Na4(SeO4)2·3H2O (Fdd2): calculated and measured properties

Volume
- calculated, r²SCAN: 11.09 Å³/atom
- experiment: 11.15 Å³/atom (100 K, diffraction)